DFT results

With PBE, we obtain for monoclinic ordered Sc0.25Ga0.5Al0.25N [Cm, No. 8] a Voigt–Reuss–Hill shear modulus of 127.9 GPa, a Young's modulus (Voigt–Reuss–Hill average) of 318.4 GPa, a Γ-point frequency of the computational cell's topmost phonon branch of 660.0 cm⁻¹, an excess enthalpy over a mechanical mixture of C2/m Sc3AlN4 and C2/m Ga3AlN4 of 2.204 meV atom⁻¹, a Hill-averaged Poisson ratio of 0.245 and a speed of sound (longitudinal, polycrystalline) of 8.211 km/s.

With PET-MAD-S 1.6 (machine-learned potential), we obtain for monoclinic Ga2AlInAs2BiSb [Pm, No. 6] a Voigt–Reuss–Hill shear modulus of 29.38 GPa, a Young's modulus (Voigt–Reuss–Hill average) of 74.25 GPa, a Γ-point frequency of the computational cell's topmost phonon branch of 315.9 cm⁻¹, an excess enthalpy over a mechanical mixture of Pm Ga2AlInAs2Sb2 and Pm Ga2AlInAs2Bi2 of 3.967 meV atom⁻¹, a Hill-averaged Poisson ratio of 0.264 and a speed of sound (longitudinal, polycrystalline) of 4.019 km/s.

With PET-MAD-S 1.6+D3(BJ) (machine-learned potential), we obtain for monoclinic B6P5As [Cm, No. 8] a Voigt–Reuss–Hill shear modulus of 152.7 GPa, a Young's modulus (Voigt–Reuss–Hill average) of 351.6 GPa, a Hill-averaged Poisson ratio of 0.151 and a hardness (Vickers, empirical estimate) of 23.06 GPa.

With PBE, we obtain for thortveitite-type manganese(II) pyrovanadate (remark: not the ground state) a Voigt–Reuss–Hill shear modulus of 34.64 GPa, a Young's modulus (Voigt–Reuss–Hill average) of 93.20 GPa, a maximum spin magnetic moment on a single atom of 3.827 μB, a Hill-averaged Poisson ratio of 0.345, a speed of sound (longitudinal, polycrystalline) of 6.150 km/s and a polycrystalline transverse sound velocity of 2.990 km/s. As measured, Mn2V2O7 (alpha, triclinic, P-1) has an ordered moment of 5.19 μB (single crystal, for Mn, 4 K, single-crystal neutron diffraction refinement).

Calculations on hexagonal MoTiN2 [P-6m2, No. 187] with MACE-MPA-0 (machine-learned potential) yield a Voigt–Reuss–Hill shear modulus of 140.6 GPa, a Young's modulus (Voigt–Reuss–Hill average) of 371.6 GPa, a single-crystal elastic constant C11 of 580.7 GPa, a single-crystal elastic constant C12 of 240.0 GPa, a single-crystal elastic constant C13 of 190.0 GPa and a single-crystal elastic constant C33 of 723.9 GPa.

Calculations on Mg3ZnSe4 [P-43m] with PET-MAD-S 1.6 (machine-learned potential) yield a Voigt–Reuss–Hill shear modulus of 19.99 GPa, a Young's modulus (Voigt–Reuss–Hill average) of 53.03 GPa, a Γ-point frequency of the computational cell's topmost phonon branch of 310.9 cm⁻¹, an excess enthalpy over a mechanical mixture of F-43m ZnSe and F-43m MgSe of 11.21 meV atom⁻¹, a Hill-averaged Poisson ratio of 0.327 and a speed of sound (longitudinal, polycrystalline) of 4.573 km/s.

Calculations on tetragonal Sn4PbSeTe4 [I4/mmm, No. 139] with PET-OMat-S (machine-learned potential) yield a Voigt–Reuss–Hill shear modulus of 19.68 GPa, a Young's modulus (Voigt–Reuss–Hill average) of 50.70 GPa, a single-crystal elastic constant C11 of 66.54 GPa, a single-crystal elastic constant C12 of 44.91 GPa, a single-crystal elastic constant C13 of 8.41 GPa and a single-crystal elastic constant C33 of 102.2 GPa.

Calculations on monoclinic ordered Ge0.75Si0.25O2 [C2/m, No. 12] with PBEsol yield a Voigt–Reuss–Hill shear modulus of 148.4 GPa and a Young's modulus (Voigt–Reuss–Hill average) of 370.3 GPa.

With PET-OMat-S (machine-learned potential), we obtain for rhombohedral Pt3Te3SeS2 [R3, No. 146] a Voigt–Reuss–Hill shear modulus of 33.65 GPa, a Young's modulus (Voigt–Reuss–Hill average) of 82.29 GPa, a single-crystal elastic constant C11 of 145.9 GPa, a single-crystal elastic constant C12 of 45.56 GPa, a single-crystal elastic constant C13 of 26.54 GPa and a single-crystal elastic constant C33 of 42.97 GPa.

With PET-MAD-S 1.6+D3(BJ) (machine-learned potential), we obtain for rhombohedral ZnSnSe2 [R3m, No. 160] a Voigt–Reuss–Hill shear modulus of 18.03 GPa, a Young's modulus (Voigt–Reuss–Hill average) of 45.04 GPa, a single-crystal elastic constant C11 of 77.69 GPa, a single-crystal elastic constant C12 of 26.43 GPa, a single-crystal elastic constant C13 of 8.80 GPa and a single-crystal elastic constant C33 of 43.36 GPa.

Calculations on cubic SnRbCsCl6 [F-43m, No. 216] with PBEsol yield a Voigt–Reuss–Hill shear modulus of 6.61 GPa, a Young's modulus (Voigt–Reuss–Hill average) of 16.75 GPa, a Γ-point frequency of the computational cell's topmost phonon branch of 295.1 cm⁻¹, an excess enthalpy over a mechanical mixture of Fm-3m Cs2SnCl6 and Fm-3m Rb2SnCl6 of 1.546 meV atom⁻¹, a Hill-averaged Poisson ratio of 0.267 and a speed of sound (longitudinal, polycrystalline) of 2.467 km/s.

Calculations on ZrTaNb2N4 [P3m1] with PET-MAD-S 1.6 (machine-learned potential) yield a Voigt–Reuss–Hill shear modulus of 179.9 GPa, a Young's modulus (Voigt–Reuss–Hill average) of 433.0 GPa, a single-crystal elastic constant C11 of 487.4 GPa, a single-crystal elastic constant C12 of 154.1 GPa, a single-crystal elastic constant C13 of 90.43 GPa and a single-crystal elastic constant C33 of 547.4 GPa.